{"formula": "In2GaP2Sb", "sg": "I-4m2", "case": "at 2 GPa", "xc": "DFT (r2SCAN)", "volume [Å^3/atom]": 25.8}
{"formula": "RhRu2Al3", "sg": "P4/mmm", "xc": "PET-OMat-S (machine-learned potential)", "volume [Å^3/atom]": 13.5}
{"formula": "Ru3RhAl4", "sg": "Cmmm", "xc": "PET-OMat-S (machine-learned potential)", "volume [Å^3/atom]": 13.5}
{"formula": "3R-WS2", "case": "external pressure of 1.5 GPa", "experiment": "WS2 (R3m) at ambient pressure: volume 17.74 Å³/atom (diffraction)", "xc": "rev-vdW-DF2", "volume [Å^3/atom]": 17.4}
{"formula": "TiMnPb", "sg": "P63/mmc", "xc": "DFT (r2SCAN)", "remark": "doubtful", "volume [Å^3/atom]": 18.9}
{"formula": "SiTe2", "sg": "C2/c", "xc": "DFT (LDA)", "volume [Å^3/atom]": 32.6}
{"formula": "Co2NiRu5", "sg": "I4/mmm", "xc": "DFT-PBEsol", "volume [Å^3/atom]": 12.2}
{"formula": "RbCsAg2Au2P2", "sg": "C2", "xc": "TM", "volume [Å^3/atom]": 30.8}
{"formula": "MgCu2Sn", "sg": "Fm-3m", "xc": "DFT-PBEsol", "volume [Å^3/atom]": 15.8}
{"formula": "SrRu2O6", "sg": "P-31m", "case": "(10-10)-plane biaxial strain: +1.6%", "xc": "rVV10", "volume [Å^3/atom]": 14.1}
{"formula": "ZnCo3Ge2", "sg": "P6/mmm", "xc": "DFT (r2SCAN)", "volume [Å^3/atom]": 13.7}
{"formula": "CsGaS2-mC16", "sg": "C2/c", "experiment": "volume 30.83 Å³/atom (diffraction)", "xc": "MACE-MPA-0 (machine-learned potential)", "volume [Å^3/atom]": 33.1}
{"formula": "Al7As2Sb5", "sg": "R3m", "case": "ε_[11-20] = -2%, uniaxial", "xc": "PET-OMAD-S (machine-learned potential)", "volume [Å^3/atom]": 27.0}
{"formula": "AgCuF6", "sg": "R-3", "xc": "DFT (r2SCAN)", "volume [Å^3/atom]": 12.5}
{"formula": "SrLaPt2Ge6", "sg": "Amm2", "xc": "PET-OMat-S (machine-learned potential)", "volume [Å^3/atom]": 20.9}
{"formula": "RbLaIn2Cl6", "sg": "R3", "xc": "DFT-PBEsol", "volume [Å^3/atom]": 35.1}